According to BEEF-vdW, dhcp lanthanum metal [P6$_3$/mmc] has an elastic stiffness coefficient c$_{33}$ of 53.5 GPa, an elastic stiffness coefficient c$_{44}$ of 14.0 GPa and an elastic stiffness coefficient c$_{66}$ of 14.7 GPa.

At the vdW-DF-cx level, Cr2GaC [P63/mmc] shows an elastic stiffness coefficient c$_{33}$ of 345 GPa, an elastic stiffness coefficient c$_{44}$ of 141 GPa and an elastic stiffness coefficient c$_{66}$ of 126 GPa.

At the SCAN level, YAl2 [Fd-3m] shows an elastic stiffness coefficient c$_{33}$ of 184 GPa, an elastic stiffness coefficient c$_{44}$ of 57.3 GPa and an elastic stiffness coefficient c$_{66}$ of 57.3 GPa.

According to r2SCAN+D4, titanium tin carbide MAX phase [P6$_3$/mmc] has an elastic stiffness coefficient c$_{33}$ of 286 GPa, an elastic stiffness coefficient c$_{44}$ of 105 GPa and an elastic stiffness coefficient c$_{66}$ of 98.9 GPa.

According to LAK, PbAlO(BO3) [Pnma] has an elastic stiffness coefficient c$_{33}$ of 161 GPa, an elastic stiffness coefficient c$_{44}$ of 91.6 GPa and an elastic stiffness coefficient c$_{66}$ of 58.6 GPa.

According to DFT (PBE), lanthanum calcium oxoborate [Cm] has an elastic stiffness coefficient c$_{33}$ of 148 GPa, an elastic stiffness coefficient c$_{44}$ of 31.9 GPa and an elastic stiffness coefficient c$_{66}$ of 40.4 GPa.

At the OFR2 level, MnP-type cobalt monophosphide shows an elastic stiffness coefficient c$_{33}$ of 340 GPa, an elastic stiffness coefficient c$_{44}$ of 120 GPa and an elastic stiffness coefficient c$_{66}$ of 121 GPa.

At the optB86b-vdW level, olivine-type beryllium aluminium oxide shows an elastic stiffness coefficient c$_{33}$ of 498 GPa, an elastic stiffness coefficient c$_{44}$ of 139 GPa and an elastic stiffness coefficient c$_{66}$ of 139 GPa.

According to vdW-DF3-opt2, Ba2YCu3O7 [Pmmm] has an elastic stiffness coefficient c$_{33}$ of 167 GPa, an elastic stiffness coefficient c$_{44}$ of 54.0 GPa and an elastic stiffness coefficient c$_{66}$ of 88.0 GPa.

According to r2SCAN+rVV10, fcc elemental rhodium has an elastic stiffness coefficient c$_{33}$ of 464 GPa, an elastic stiffness coefficient c$_{44}$ of 205 GPa and an elastic stiffness coefficient c$_{66}$ of 205 GPa. When Rh (Fm-3m) is measured, the C44 is 184 GPa (fcc, 300 K).

At the LAK level, barium magnesium tetrafluoride [Cmc2$_1$] shows an elastic stiffness coefficient c$_{33}$ of 103 GPa, an elastic stiffness coefficient c$_{44}$ of 27.9 GPa and an elastic stiffness coefficient c$_{66}$ of 33.3 GPa.

At the DFT-LDA level, YAlO3 [Pnma] shows an elastic stiffness coefficient c$_{33}$ of 390 GPa, an elastic stiffness coefficient c$_{44}$ of 145 GPa and an elastic stiffness coefficient c$_{66}$ of 170 GPa.

At the optB86b-vdW level, cubic BaF2 [Fm-3m] shows an elastic stiffness coefficient c$_{33}$ of 91.8 GPa, an elastic stiffness coefficient c$_{44}$ of 24.5 GPa and an elastic stiffness coefficient c$_{66}$ of 24.5 GPa. When it is measured, the C44 is 25.4 GPa (300 K).

At the rVV10 level, diopside (CaMgSi2O6) [C2/c] shows an elastic stiffness coefficient c$_{33}$ of 259 GPa, an elastic stiffness coefficient c$_{44}$ of 77.6 GPa and an elastic stiffness coefficient c$_{66}$ of 72.7 GPa.

At the DFT (PBEsol) level, cubic yttrium sesquioxide [Ia-3] shows an elastic stiffness coefficient c$_{33}$ of 220 GPa, an elastic stiffness coefficient c$_{44}$ of 72.9 GPa and an elastic stiffness coefficient c$_{66}$ of 72.9 GPa. When it is measured, the C44 is 67 GPa (cubic, single crystal, 298 K).

At the revPBE+D3 level, chromium aluminium carbide MAX phase shows an elastic stiffness coefficient c$_{33}$ of 393 GPa, an elastic stiffness coefficient c$_{44}$ of 154 GPa and an elastic stiffness coefficient c$_{66}$ of 154 GPa.

At the r2SCANh level, alpha-titanium carbosilicide shows an elastic stiffness coefficient c$_{33}$ of 389 GPa, an elastic stiffness coefficient c$_{44}$ of 168 GPa and an elastic stiffness coefficient c$_{66}$ of 152 GPa.

At the r2SCAN+D4 level, matlockite-type strontium chloride fluoride [P4/nmm] shows an elastic stiffness coefficient c$_{33}$ of 78.0 GPa, an elastic stiffness coefficient c$_{44}$ of 30.5 GPa and an elastic stiffness coefficient c$_{66}$ of 32.6 GPa. As measured, SrClF (P4/nmm) has a C33 of 76.8 GPa (ultrasonic and Brillouin scattering), a C44 of 28.7 GPa (ultrasonic and Brillouin scattering) and a C66 of 31.5 GPa (ultrasonic and Brillouin scattering).

At the PBE+D3 level, wurtzite zinc monosulfide shows an elastic stiffness coefficient c$_{33}$ of 147 GPa, an elastic stiffness coefficient c$_{44}$ of 27.2 GPa and an elastic stiffness coefficient c$_{66}$ of 31.9 GPa. Experimentally, it has a C33 of 140.8 GPa, a C44 of 28.6 GPa and a C66 of 32.4 GPa.

At the BEEF-vdW level, EuIrGe$_3$ [I4mm] shows an elastic stiffness coefficient c$_{33}$ of 144 GPa, an elastic stiffness coefficient c$_{44}$ of 35.5 GPa and an elastic stiffness coefficient c$_{66}$ of 38.4 GPa.

According to HSE06 hybrid DFT, Na2Mg(CO3)2 [R-3] has an elastic stiffness coefficient c$_{33}$ of 98.2 GPa, an elastic stiffness coefficient c$_{44}$ of 21.7 GPa and an elastic stiffness coefficient c$_{66}$ of 65.3 GPa.

At the r2SCAN+D3 level, hexagonal close-packed technetium shows an elastic stiffness coefficient c$_{33}$ of 592 GPa, an elastic stiffness coefficient c$_{44}$ of 120 GPa and an elastic stiffness coefficient c$_{66}$ of 130 GPa.

According to r2SCANh, uvarovite garnet Ca$_3$Cr$_2$Si$_3$O$_{12}$ has an elastic stiffness coefficient c$_{33}$ of 320 GPa, an elastic stiffness coefficient c$_{44}$ of 88.9 GPa and an elastic stiffness coefficient c$_{66}$ of 88.9 GPa. When Ca3Cr2Si3O12 (Ia-3d) is measured, the C44 is 84 GPa (uvarovite, garnet, single crystal, 298 K).

According to r2SCAN meta-GGA, wurtzite InN [P63mc] has an elastic stiffness coefficient c$_{33}$ of 227 GPa, an elastic stiffness coefficient c$_{44}$ of 50.8 GPa and an elastic stiffness coefficient c$_{66}$ of 56.8 GPa. Experimentally, InN (P63mc) has a C33 of 265 GPa (film, grazing-incidence inelastic x-ray scattering), a C44 of 55 GPa (film, grazing-incidence inelastic x-ray scattering) and a C66 of 58 GPa (film, grazing-incidence inelastic x-ray scattering).

At the HSE06 hybrid DFT level, zinc-blende CdTe [F-43m] shows an elastic stiffness coefficient c$_{33}$ of 51.0 GPa, an elastic stiffness coefficient c$_{44}$ of 21.0 GPa and an elastic stiffness coefficient c$_{66}$ of 21.0 GPa. Experimentally, CdTe (F-43m) has a C44 of 20.44 GPa (zincblende, 300 K).

At the r2SCANh level, palmierite-type tristrontium phosphate shows an elastic stiffness coefficient c$_{33}$ of 205 GPa, an elastic stiffness coefficient c$_{44}$ of 48.5 GPa and an elastic stiffness coefficient c$_{66}$ of 47.5 GPa.

According to revPBE+D3, cubic rubidium tetrahydridoborate [F-43m] has an elastic stiffness coefficient c$_{33}$ of 31.9 GPa, an elastic stiffness coefficient c$_{44}$ of 4.7 GPa and an elastic stiffness coefficient c$_{66}$ of 4.7 GPa.

At the r2SCANh level, hcp thulium (remark: perhaps far from converged in the k-mesh) shows an elastic stiffness coefficient c$_{33}$ of 106 GPa, an elastic stiffness coefficient c$_{44}$ of 36.4 GPa and an elastic stiffness coefficient c$_{66}$ of 33.4 GPa. As measured, Tm (P63/mmc) has a C33 of 81.5 GPa (ultrasonic velocities at room temperature) and a C44 of 28.2 GPa (ultrasonic velocities at room temperature).

According to B3LYP, plumbous fluoride [Fm-3m] has an elastic stiffness coefficient c$_{33}$ of 106 GPa, an elastic stiffness coefficient c$_{44}$ of 22.0 GPa and an elastic stiffness coefficient c$_{66}$ of 22.0 GPa. Experiment gives PbF2 (Fm-3m) a C44 of 24.52 GPa (cubic, single crystal).

At the r2SCAN meta-GGA level, hexagonal rhenium diboride [P6$_3$/mmc] shows an elastic stiffness coefficient c$_{33}$ of 1078 GPa, an elastic stiffness coefficient c$_{44}$ of 278 GPa and an elastic stiffness coefficient c$_{66}$ of 257 GPa. When it is measured, the C33 is 1023 GPa (hexagonal ReB2 type, 295 K, resonant ultrasound spectroscopy), the C44 is 269 GPa (hexagonal ReB2 type, 295 K, resonant ultrasound spectroscopy) and the C66 is 241 GPa (hexagonal ReB2 type, 295 K, resonant ultrasound spectroscopy).

According to vdW-DF3-opt2, lead(II) chromate [P2$_1$/c] has an elastic stiffness coefficient c$_{33}$ of 79.1 GPa, an elastic stiffness coefficient c$_{44}$ of 25.7 GPa and an elastic stiffness coefficient c$_{66}$ of 17.2 GPa.

At the DFT-LDA level, chalcopyrite zinc tin diphosphide shows an elastic stiffness coefficient c$_{33}$ of 118 GPa, an elastic stiffness coefficient c$_{44}$ of 56.6 GPa and an elastic stiffness coefficient c$_{66}$ of 56.7 GPa.